Compound & Symmetry & Case & experimental value & Functional & Remark & Result \\
\hline
SeS$_{11}$ & C2, monoclinic & - & - & PBE+D3(BJ) & - & hole mass (harmonic mean over directions) 0.803 m_e \\
α-cristobalite SiO2 & P41212 & B substituting for Si, 25% B & - & DFT-LDA & - & lattice constant a 4.774 Å; lattice constant c 6.454 Å; mean distance from the doped site to its 4 nearest neighbours 1.447 Å; change in volume per atom -12.73 % \\
silver tin diselenide & R$\bar{3}$m, rhombohedral & Pb substitutional on Sn (PbSn), with 25% lead & - & GGA-PBE & - & density of states within about 0.4 eV of the Fermi level 0.329 states/eV per atom \\
monoclinic zirconia (010) surface & P2$_{1}$/c, monoclinic & 5.2 Å thick layer & ZrO2 (phase not stated): electron affinity = 2.4 eV & r²SCAN & - & electron affinity 1.3 eV \\
ordered Mo$_{0.25}$W$_{0.75}$S$_{2}$ & Imm2, orthorhombic & vanadium substitutional on W (site 1 of 2), sublattice concentration 1/6 & Mo0.25W0.75S2 (alloy, P63/mmc): band gap = 2.27 eV (1 layer, 300 K, scanning tunnelling spectroscopy) & DFT-LDA & - & calculated widest gap near the Fermi level 0.665 eV; calculated gap between filled and empty levels 0.000 eV \\
RbMnSb & P4/nmm & neutral H interstitial, under -1.5% of biaxial strain in the (001) plane (on the ordered crystal's own axes), 24-atom cell, from the pure elements & - & MACE-MPA-0 (machine-learned potential) & doubtful & formation energy -0.1 eV \\
altaite (lead telluride) & - & (001)-oriented surface, 19.3 Å thick layer & PbTe (cubic, Fm-3m): electron affinity = 4.6 eV (298 K) & HSE & - & electron affinity 3.5 eV \\
LiRuIn$_{2}$ & Fm$\bar{3}$m, cubic & neutral vacant Ru site (VRu), 32-atom host supercell & - & GGA-PBEsol & - & mean outward shift of the defect site's first shell of neighbours -0.020 Å; largest shift of a host atom 0.059 Å \\
VMoH (010) surface & Cm, monoclinic & 4.7 Å thick layer & - & GGA-PBE & - & work function 3.9 eV \\
ordered AlAs$_{0.5}$Sb$_{0.5}$ & P1, triclinic & neutral Sb antisite on the Al site (SbAl) (site 4 of 6), vs. pure elements, 24 atoms/cell & - & MACE-MPA-0 (machine-learned potential) & - & formation energy 1.3 eV \\
wurtzite zinc sulfide (11$\bar{2}$0) surface & - & 5.8 Å thick layer & ZnS (phase not stated): ionisation energy = 7.5 eV & HSE06@PBE & - & ionization energy 7.1 eV \\
ZrTiTaN$_{3}$ & P3m1, trigonal & Hf substitutional on Ta (HfTa), sublattice concentration 1/4 & - & vdW-DF-C09 & - & density of states within about 0.4 eV of the Fermi level 0.364 states/eV per atom \\
ordered Cd$_{0.5}$Zn$_{0.5}$O & Cmmm, orthorhombic & - & - & r²SCAN & - & bulk modulus 116 GPa \\
PdNiSi$_{2}$ (010) surface & Pmn2$_{1}$, orthorhombic & 10.7 Å thick layer & - & DFT-LDA & - & work function 4.9 eV \\
SrMg2N2 & P-3m1 & - & - & HSE & - & calculated band gap 2.8 eV \\
ordered Mg$_{0.125}$Zn$_{0.875}$O & Amm2, orthorhombic & neutral Mg antisite on the Zn site (MgZn) (site 3 of 4), 32-atom host supercell & - & HSEsol & - & calculated widest gap near the Fermi level 2.706 eV; calculated gap between filled and empty levels 2.706 eV \\